{"compound": "ordered Hg0.6Zn0.4Te", "space_group": "I-4m2", "system": "+1.2% axial strain in the [001] direction", "method": "PBEsol", "E(ε) − E(0) [meV per atom]": 0.416, "applied uniaxial stress (σ > 0 for tension) [GPa]": 0.355}
{"compound": "BeZn2S3", "space_group": "Imm2", "system": "P = 9 GPa", "method": "r2SCAN", "total (electronic + ionic) dielectric constant": 8}
{"compound": "Ag2CaPbBr6", "space_group": "R3", "method": "TASK", "remark": "doubtful", "directional harmonic mean hole mass ⟨1/mh*⟩⁻¹ [mₑ]": 1.327}
{"compound": "InGa5Al2O12", "space_group": "P1", "method": "MACE-MPA-0 (machine-learned potential)", "E_form [eV per atom]": -2.2}
{"compound": "ZrWS2Te2", "space_group": "P3m1", "method": "r2SCAN+rVV10", "a-axis lattice constant [Å]": 3.533, "unit cell dimension c [Å]": 13.27, "crystal density [g/cc]": 6.879, "mean nearest-neighbour (NN) spacing [Å]": 2.602, "d_min(S–first shell) [Å]": 2.476, "distance from sulfur to the furthest atom in its first coordination sphere [Å]": 2.510}
{"compound": "CsIrS2", "space_group": "R-3m", "method": "SevenNet-l3i5 (machine-learned potential)", "B0 [GPa]": 77}
{"compound": "Sc2InGaO6", "space_group": "P-3m1", "system": "uniaxial strain ∥ [0001]: -3%, transverse dimensions constant", "method": "HSE06", "theoretical Eg [eV]": 3.9}
{"compound": "BiAlF6", "space_group": "R-3", "system": "P = 12 GPa", "method": "r2SCAN", "lowest Γ-point phonon frequency excluding acoustic modes (imaginary reported as negative) [cm^-1]": 87.86}
{"compound": "Mo2Si", "space_group": "P4/nmm", "method": "BEEF-vdW", "volume per atom [A^3/atom]": 15}
{"compound": "AgIn2", "space_group": "R-3m", "method": "HSE06", "density of states within about 0.2 eV of the Fermi energy [states/eV per atom]": 0.337, "average vF [10⁵ m/s]": 11.51}
{"compound": "rock-salt CsBr", "space_group": "Fm-3m", "method": "r2SCAN", "G_VRH [GPa]": 5.40, "Young's modulus (Voigt–Reuss–Hill average) [GPa]": 14.12, "elastic stiffness constant C11 [GPa]": 29.68, "elastic stiffness constant C12 [GPa]": 3.44, "elastic stiffness constant C44 [GPa]": 2.69, "highest phonon frequency at q = 0 for the cell used in the calculation [cm^-1]": 77.34, "measured": "CsBr (Pm-3m): Young's modulus 22 GPa; CsBr (cubic, Pm-3m): shear modulus 8.8 GPa (polycrystal, 293 K)"}
{"compound": "Li2Bi2O2SSe", "space_group": "P4mm", "method": "r2SCAN+rVV10", "electron effective mass [mₑ]": 0.28}
{"compound": "SnCdSe2", "space_group": "P63mc", "system": "lattice fixed to that of SnZnSe2", "method": "HISS+SOC", "theoretical Eg [eV]": 0.8}
{"compound": "ScZrSi4", "space_group": "F-43m", "method": "r2SCAN+SOC", "E_form [eV per atom]": -0.2}
{"compound": "fluorite-type SrBr2", "method": "HSE06", "theoretical Eg [eV]": 5.3}
{"compound": "GaAl4N2P3", "space_group": "I-4m2", "system": "(001) in-plane biaxial strain of -1.6%", "method": "r2SCAN", "remark": "without LO-TO splitting", "highest optical phonon frequency at Γ [cm^-1]": 631}
{"compound": "GaB3As2PSb", "space_group": "Cm", "method": "PBEsol", "remark": "without LO-TO splitting", "highest optical phonon frequency at Γ [cm^-1]": 661}
{"compound": "CaZrN2", "space_group": "R-3m", "system": "P = 3 GPa", "method": "r2SCAN", "volume per atom [A^3/atom]": 13}
{"compound": "beta-GaSe", "system": "(10-10) in-plane biaxial strain of +1%", "method": "rVV10", "remark": "without LO-TO splitting", "highest optical phonon frequency at Γ [cm^-1]": 286, "measured": "unstrained GaSe (hexagonal layered (beta), P63/mmc): highest zone-centre phonon 306.4 cm⁻¹ (single crystal, Raman scattering)"}
{"compound": "rock-salt HfC", "space_group": "Fm-3m", "system": "(111) in-plane biaxial strain of +1%", "method": "r2SCAN", "volume per atom [A^3/atom]": 13}
{"compound": "SnP3", "space_group": "R-3m", "method": "PBEsol", "density of states within about 0.2 eV of the Fermi energy [states/eV per atom]": 0.223, "G_VRH [GPa]": 28.27, "Young's modulus (Voigt–Reuss–Hill average) [GPa]": 71.64, "elastic stiffness constant C11 [GPa]": 120.9, "elastic stiffness constant C12 [GPa]": 37.04, "elastic stiffness constant C13 [GPa]": 34.81}
{"compound": "PtPd6Ag", "space_group": "Fm-3m", "method": "SevenNet-l3i5 (machine-learned potential)", "polycrystalline P-wave velocity [km s⁻¹]": 4.323, "isotropic aggregate VS [km s⁻¹]": 1.999, "ΘD (elastic) [K]": 267.8}
{"compound": "YRh2NiB", "space_group": "P4/mmm", "system": "+2% uniaxial strain along [100]", "method": "r2SCAN", "unit cell dimension c [Å]": 3.954, "crystal density [g/cc]": 8.629, "mean nearest-neighbour (NN) spacing [Å]": 2.207, "d_min(Y–first shell) [Å]": 2.869, "distance from yttrium to the furthest atom in its first coordination sphere [Å]": 2.977, "average lateral strain [%]": -0.496}
{"compound": "rutile SnO2", "space_group": "P42/mnm", "system": "(110) in-plane biaxial strain of +3.6%", "method": "r2SCAN", "E(ε) − E(0) [meV per atom]": 46.97, "average in-plane stress (tensile positive) [GPa]": 16.34}